Computed values

- InCuY [P6₃/mmc]: HSE06 cell volume per atom 21.9 A^3/atom
- CaMgPb [P4/nmm], at 2 GPa: r2SCAN cell volume per atom 27.0 A^3/atom
- HgCu₂SiS₄ [Pc]: PET-OMat-S (machine-learned potential) cell volume per atom 19.7 A^3/atom
- MgCo3Al2 [P4/mmm]: LDA cell volume per atom 11.5 A^3/atom
- AgTaHf [P4/nmm]: TM cell volume per atom 18.5 A^3/atom
- V₇Ge [Pm3̄]: BEEF-vdW cell volume per atom 13.5 A^3/atom
- CaScLi2Ga2 [P-3m1]: r2SCAN cell volume per atom 20.7 A^3/atom
- Ta7NbMo4 [I4/mmm]: PBEsol cell volume per atom 16.8 A^3/atom
- K2TaNbO6 [Cm]: PBEsol cell volume per atom 12.8 A^3/atom
- niobium metal [Im3̄m], -2% biaxial strain parallel to (001): EAM (force field) cell volume per atom 17.8 A^3/atom; vs experimental value: unstrained Nb (Im-3m): volume 18.07 Å³/atom (diffraction)
- AlAuTi [P6̄m2]: PBEsol cell volume per atom 16.2 A^3/atom
- Ga₂IrSc [Cmcm], +3% uniaxial strain parallel to [010]: r2SCAN+D3(BJ)-ATM cell volume per atom 16.7 A^3/atom
- SrMg4S5 [C2/m]: PBEsol cell volume per atom 19.2 A^3/atom
- In₂MgBaGe [Imm2]: optB86b-vdW cell volume per atom 27.3 A^3/atom
- Ga₂BaPo₄ [I422]: PBEsol cell volume per atom 35.8 A^3/atom
- Cu₃Ba₂S₅ [Cmmm], +3% biaxial strain parallel to (001): PBEsol cell volume per atom 24.0 A^3/atom